Calculated properties

compound; symmetry; system; theory; remark; result; measured
monoclinic Cu3Co(010); C2/m; 7.4 Å thick film; HISS; -; net magnetic moment μ 0.49 μB/atom; -
tetragonal NiPtTa4(101); P4/mcc; 3.9 Å thick film; r2SCAN; -; surface energy per unit area 2.74 J m⁻²; -
orthorhombic Zr2La13Ca; Amm2; near configuration; HSEsol; doubtful: it includes the strain energy of another functional's geometry; pairwise interaction energy ΔE_int (positive = repulsive) -0.183 eV; -
monoclinic CdC4N2H4Cl2(100); C2/m; 11.5 Å thick film; r²SCAN+SOC; -; computed energy band gap 2.73 eV; -
rhombohedral Ni2PdCo2(10-11); R-3m; 8.8 Å thick film; PBEsol; -; vacuum work function 4.80 eV; -
tetragonal ZnNb4Ti4(100); I4/mmm; 9.4 Å thick film; PET-MAD-S 1.6 (machine-learned potential); -; surface energy per unit area 2.29 J m⁻²; -
Co2HfCSi; Cmcm; neutral C vacancy, 30-atom cell, from the pure elements; r2SCAN; -; energy of formation 0.67 eV; -
monoclinic IrRb2O2F4(110); C2/m; 20.7 Å thick film; HSE06; doubtful: the cells may be in different spin or electronic states, so their differences needn't come from the stated change; max. atomic spin moment ms 0.433 Bohr magnetons; -
tetragonal PtNi(001); I41/amd; 9.5 Å thick film; LDA; -; net magnetic moment μ 0.41 μB/atom; -
monoclinic V6C5; C2/m; -; vdW-DF2; doubtful: it includes the strain energy of another functional's geometry; formation energy -0.53 eV atom⁻¹; -
rhombohedral Sn4AuNi2; R-3m; -; HSE06; -; density of states within about 0.4 eV of the Fermi energy 0.301 states/eV per atom; -
Mg2FeCo3; R-3m; -; LDA; -; "density of states within about 0.4 eV of the Fermi energy 1.212 states/eV per atom; spin polarization ratio near the Fermi energy -36.77 %; max. atomic spin moment ms 1.940 Bohr magnetons"; -
tetragonal ZnHg2CdTe4; P-4m2; neutral mercury-on-zinc antisite defect (HgZn), 32-atom supercell, referenced to the pure elements; HSE06; -; energy of formation 0.64 eV; -
orthorhombic WTi; Cmme; -; PBEsol+DMFT; -; "largest paramagnetic-state d-shell local moment at long times 0.254 Bohr magnetons; highest instantaneous on-site magnetic moment of the d electrons 1.661 Bohr magnetons; mass enhancement m*/m 1.183"; -
orthorhombic BiCa8SbTe4Br2; C222; -; PET-MAD-S 1.6+D3(BJ) (machine-learned potential); -; formation energy -1.80 eV atom⁻¹; -
monoclinic GaIn7As6Sb2; Pm; mercury-for-indium substitution (HgIn) (site 4 of 7), dopant: Hg, 7.14%; vdW-DF3-opt1; -; computed energy separation between the highest filled and lowest empty states 0.000 eV; -
hexagonal SnTi4C2P; P-6m2; tungsten-for-titanium substitution (WTi) (site 2 of 2), 1 of 16 replaced; PBEsol; -; energy of substitution 1.37 eV; -
trigonal Ga2Mo3TiC2(11-20); P3m1; 4.5 Å thick film; r2SCAN; -; "avg. NN distance rNN 2.190 Å; film thickness t from the outermost nuclear positions 3.347 Å; min. internuclear distance 1.977 Å"; -
monoclinic Hg2Sn4Se2STe3; Pm; -; PET-MAD-S 1.6 (machine-learned potential); -; "transverse sound velocity vt of the polycrystalline aggregate 1.420 km/s; θD from the mean sound velocity 151.3 K"; -
Ga2S2Te; I41md; Br substituting for S, 1 in 12; r2SCAN; -; "computed largest energy gap near the Fermi level 2.019 eV; computed energy separation between the highest filled and lowest empty states 0.000 eV"; -
monoclinic Sr2SbSnP(010); P21/m; 13.2 Å thick film; HISS; -; VBM depth below vacuum 4.14 eV; -
orthorhombic VTi2Si6(001); C222; 12.9 Å thick film; r2SCAN; -; surface energy per unit area 1.93 J m⁻²; -
hexagonal titanium ditelluride; P63mc; 2D slab, thickness 1 layer; r²SCAN+D3(BJ)-ATM+SOC; -; energy of cleavage 0.32 J m⁻²; -
ZrRhCuSi2; I-4m2; -; HISS; -; computed energy band gap 0.00 eV; -
AlIn2Si3C3N3; P31m; -; PBEsol; -; formation energy -0.37 eV atom⁻¹; -
orthorhombic cobalt monogermanide(001); Pnma; 12.1 Å thick film; HISS; -; computed energy band gap 0.00 eV; bulk CoGe (P213): band gap 0 eV (metallic, no gap)
orthorhombic MoWSeTe3; Pmm2; neutral vacant tungsten site (VW) (next to 2 Se and 4 Te), 24-atom supercell, referenced to the pure elements; rev-vdW-DF2; doubtful: it includes the strain energy of another functional's geometry; energy of formation 2.72 eV; -
monoclinic Mo8V3; C2/m; niobium-for-vanadium substitution (Nb_V) (site 2 of 2), 1 of 9 replaced; r2SCAN; -; energy of substitution 0.19 eV; -
tetragonal magnesium indium selenide; P-42m; neutral vacant indium site (VIn), supercell of 28 atoms; r2SCAN; -; "computed largest energy gap near the Fermi level 0.984 eV; computed energy separation between the highest filled and lowest empty states 0.000 eV"; -
monoclinic Zn3Cd2Mg3S8; Pm; neutral vacant zinc site (VZn) (site 2 of 3), 32-atom supercell, referenced to the pure elements; r2SCAN; doubtful: the cell, or its vacuum, may be too small for this result; energy of formation 3.90 eV; -
tetragonal PdFe2Ti3; P4/mmm; -; optB86b-vdW; doubtful: it includes the strain energy of another functional's geometry; formation energy -0.50 eV atom⁻¹; -
tetragonal Pt2MnZr; I4/mmm; neutral vacant manganese site (VMn), supercell of 32 atoms; PBEsol; -; "density of states within about 0.4 eV of the Fermi energy 0.671 states/eV per atom; spin polarization ratio near the Fermi energy -41.03 %; total spin magnetic moment of the cell 24.49 Bohr magnetons; max. atomic spin moment ms 3.738 Bohr magnetons"; -